Computed values

formula & space group & case & functional & remark & result & measured \\
\hline
La$_{4}$Ti$_{3}$O$_{12}$ & R-3 & - & an optimally tuned hybrid (PBE-based) & - & tuned fraction of short-range exact exchange 21.4 %; spread of the Wannier function used for tuning 1.36 Å² & - \\
ordered Hg$_{0.4}$Cd$_{0.4}$Zn$_{0.2}$Te(001) surface & I-4m2 & - & r2SCAN+rVV10 & - & γ$_{surf}$ 0.2 J m-2 & - \\
Cs$_{3}$(CO$_{3}$)Cl & R-3c & - & r2SCAN+rVV10 & - & volume 26 A^3/atom & - \\
ordered AgGaSe$_{0.5}$S$_{1.5}$ & C2 & Cr replacing Ga & the study of a defect (r2SCAN, against HSE06's band edges) & - & defect formation energy at mid-gap under the most favorable growth conditions 1.23 eV; defect formation energy at mid-gap on the lowest-energy site under the most favorable growth conditions 1.23 eV & - \\
SrPd$_{4}$Si$_{2}$(211) surface & P4$_{2}$/mnm & - & r²SCAN & - & vacuum work function 3.5 eV & - \\
FeB-type hafnium monosilicide(210) surface & - & - & r²SCAN & - & vacuum work function 4.2 eV & - \\
Mo$_{5}$As$_{4}$ & I4/m & - & r²SCAN & - & ρ 8.48 g cm⁻³; formation energy with respect to competing phases -80 meV atom⁻¹; cohesive energy 4.71 eV per atom; D(E$_{F}$) 0.41 per eV per atom & - \\
Ba$_{2}$CaBi$_{2}$ & Cmc2$_{1}$ & - & r2SCAN+rVV10 & - & bulk modulus B 26 GPa & - \\
AgGeSiP$_{3}$(010) surface & Cm & - & RPBE & - & RPBE ΔE$_{ads}$(*O) 0.16 eV; RPBE adsorption energy of CO -0.22 eV; ΔE_O* − ΔE_CO* from RPBE 0.38 eV & - \\
AgScW$_{2}$O$_{8}$ & P2/c & - & an optimally tuned hybrid (PBE-based, with a spin-orbit correction) & - & calculated band gap indirectness (E$_{dir}$ − E$_{g}$) from the optimally tuned hybrid 0.28 eV & - \\
Rh5InGa4 & P4/mmm & (105) surface & r²SCAN & - & γ$_{surf}$ 1.4 J m-2 & - \\
monazite-type calcium sulfate & - & - & r²SCAN & - & STH level depth 2.41 eV; E$_{ST}$ (hole) 0.937 eV & - \\
Hf$_{3}$Ni$_{7}$Si$_{4}$(112) surface & C2/m & - & RPBE & - & RPBE ΔE$_{ads}$(*H) -0.64 eV & - \\
NaNbO3 & R3c & - & r²SCAN & - & formation energy per atom -2.7 eV per atom & NaNbO3 (Pbcm): formation enthalpy -1315.9 kJ/mol (298 K) \\
chalcopyrite magnesium silicon arsenide & I-42d & - & r2SCAN+rVV10 & - & formation energy per atom -0.4 eV per atom & - \\
Cs$_{2}$Mg(SeO$_{4}$)$_{2}$·6H$_{2}$O Tutton's salt & - & - & r²SCAN & - & formation energy per atom -1.3 eV per atom & - \\
Zr$_{2}$TiN$_{2}$ & C2/m & - & r2SCAN+rVV10 & - & bulk modulus B 207 GPa & - \\
ordered In$_{0.75}$Ga$_{1.25}$O$_{3}$ & Ia-3d & Ag at an interstitial site & a hydrogen-like model (on r2SCAN's band mass) & a hydrogen-like estimate & defect donor level below the conduction band edge 0.01 eV & - \\
magnesium sesquicarbide (Mg$_{2}$C$_{3}$) & Pnnm & P at an interstitial site & the study of a defect (r2SCAN, against HSE06's band edges, with one trapped carrier's self-interaction removed) & - & defect formation energy at mid-gap under the most favorable growth conditions 5.73 eV; interstitial E$_{f}$ at E$_{F}$ = E$_{g}$/2 (elemental chemical potential) 3.67 eV & - \\
kagome-staircase manganese orthovanadate & - & - & r²SCAN & - & largest local moment 4.04 Bohr magnetons; μ_0M_s 0.00 T; energetic preference for ferromagnetism over the lowest-lying alternative ordering -33 meV per magnetic atom & ordered moment 4 μB (for Mn, 3.04 K, neutron powder diffraction) \\
hexagonal tantalum diboride & - & dilute limit of As doping & r²SCAN & - & E$_{sol}$(As_B) 6.27 eV; B-site substitutional solution enthalpy of As at solute saturation 6.41 eV; As_B defect relaxation volume ΔV$_{rel}$ 12.7 Å^3 & - \\
β-Si3N4 & P63/m & - & a search for surface states (r2SCAN) & - & calculated intrusion of empty surface bands into the bulk gap 1.81 eV; calculated band gap narrowing due to occupied surface states 0.84 eV; calculated portion of the bandgap spanned by surface states 2.65 eV & - \\
Ir$_{31}$Cu & Pm-3m & spin polarisation off & r²SCAN & - & formation energy per atom 0.0 eV per atom & - \\
Zn$_{2}$NBr & Pna2$_{1}$ & - & r2SCAN+rVV10 & - & ρ 5.29 g cm⁻³; formation energy with respect to competing phases -101 meV atom⁻¹; cohesive energy 2.93 eV per atom & - \\